First-principles data

## LiRaF<sub>3</sub> (Pm-3m, #221)
PBEsol, harmonic results
PBEsol frequency of the lowest zone-center optical mode (imaginary given as negative): 127 cm-1
ω<sub>max</sub>(Γ) (PBEsol, no NAC): 339 cm-1
PBEsol frequency of the softest cell-doubling mode (negative values denote imaginary modes): 55 cm-1
largest imaginary phonon frequency from PBEsol (shown as negative, 0 if none): 0 cm-1
highest phonon frequency calculated with PBEsol: 465 cm-1
mean vibrational frequency calculated with the PBEsol functional: 223 cm-1

## ZrGe (Cmcm, #63), element: Ge
PBEsol, harmonic results
PBEsol frequency of the lowest zone-center optical mode (imaginary given as negative): 42 cm-1
ω<sub>max</sub>(Γ) (PBEsol, no NAC): 261 cm-1
PBEsol frequency of the softest cell-doubling mode (negative values denote imaginary modes): 24 cm-1
largest imaginary phonon frequency from PBEsol (shown as negative, 0 if none): 0 cm-1
highest phonon frequency calculated with PBEsol: 262 cm-1
mean vibrational frequency calculated with the PBEsol functional: 176 cm-1

## CsBi<sub>2</sub>CuS<sub>4</sub> (Cmcm, #63), element: Cu
PBEsol, harmonic results
PBEsol frequency of the lowest zone-center optical mode (imaginary given as negative): 16 cm-1
ω<sub>max</sub>(Γ) (PBEsol, no NAC): 309 cm-1
PBEsol frequency of the softest cell-doubling mode (negative values denote imaginary modes): 17 cm-1
largest imaginary phonon frequency from PBEsol (shown as negative, 0 if none): 0 cm-1
highest phonon frequency calculated with PBEsol: 315 cm-1
mean vibrational frequency calculated with the PBEsol functional: 135 cm-1

## LiNbSi<sub>2</sub> (I4/mmm, #139)
PBEsol, harmonic results
PBEsol frequency of the lowest zone-center optical mode (imaginary given as negative): 160 cm-1
ω<sub>max</sub>(Γ) (PBEsol, no NAC): 533 cm-1
PBEsol frequency of the softest cell-doubling mode (negative values denote imaginary modes): 143 cm-1
largest imaginary phonon frequency from PBEsol (shown as negative, 0 if none): 0 cm-1
highest phonon frequency calculated with PBEsol: 545 cm-1
mean vibrational frequency calculated with the PBEsol functional: 293 cm-1

## LiCa2Pd2 (Immm)
PBEsol, harmonic results
PBEsol frequency of the lowest zone-center optical mode (imaginary given as negative): 97 cm-1
ω<sub>max</sub>(Γ) (PBEsol, no NAC): 406 cm-1
PBEsol frequency of the softest cell-doubling mode (negative values denote imaginary modes): 58 cm-1
largest imaginary phonon frequency from PBEsol (shown as negative, 0 if none): 0 cm-1
highest phonon frequency calculated with PBEsol: 413 cm-1
mean vibrational frequency calculated with the PBEsol functional: 167 cm-1

## cubic PbF<sub>2</sub>
PBEsol, harmonic results
PBEsol frequency of the lowest zone-center optical mode (imaginary given as negative): 109 cm-1
ω<sub>max</sub>(Γ) (PBEsol, no NAC): 248 cm-1
PBEsol frequency of the softest cell-doubling mode (negative values denote imaginary modes): 47 cm-1
largest imaginary phonon frequency from PBEsol (shown as negative, 0 if none): 0 cm-1
highest phonon frequency calculated with PBEsol: 326 cm-1
mean vibrational frequency calculated with the PBEsol functional: 151 cm-1
experiment: highest zone-centre phonon = 257 cm⁻¹ (300 K, Raman scattering)

## LiMgSn<sub>4</sub> (P4/mmm, #123)
PBEsol, harmonic results
PBEsol frequency of the lowest zone-center optical mode (imaginary given as negative): 23 cm-1
ω<sub>max</sub>(Γ) (PBEsol, no NAC): 291 cm-1
PBEsol frequency of the softest cell-doubling mode (negative values denote imaginary modes): 13 cm-1
largest imaginary phonon frequency from PBEsol (shown as negative, 0 if none): 0 cm-1
highest phonon frequency calculated with PBEsol: 293 cm-1
mean vibrational frequency calculated with the PBEsol functional: 111 cm-1

## LiGaH4 (I41/a)
PBEsol, harmonic results
PBEsol frequency of the lowest zone-center optical mode (imaginary given as negative): 93 cm-1
ω<sub>max</sub>(Γ) (PBEsol, no NAC): 1746 cm-1
PBEsol frequency of the softest cell-doubling mode (negative values denote imaginary modes): 38 cm-1
largest imaginary phonon frequency from PBEsol (shown as negative, 0 if none): 0 cm-1
highest phonon frequency calculated with PBEsol: 1762 cm-1
mean vibrational frequency calculated with the PBEsol functional: 722 cm-1

## PtCdIn (F-43m, #216)
PBEsol, harmonic results
PBEsol frequency of the lowest zone-center optical mode (imaginary given as negative): 132 cm-1
ω<sub>max</sub>(Γ) (PBEsol, no NAC): 142 cm-1
PBEsol frequency of the softest cell-doubling mode (negative values denote imaginary modes): 47 cm-1
largest imaginary phonon frequency from PBEsol (shown as negative, 0 if none): 0 cm-1
highest phonon frequency calculated with PBEsol: 166 cm-1
mean vibrational frequency calculated with the PBEsol functional: 110 cm-1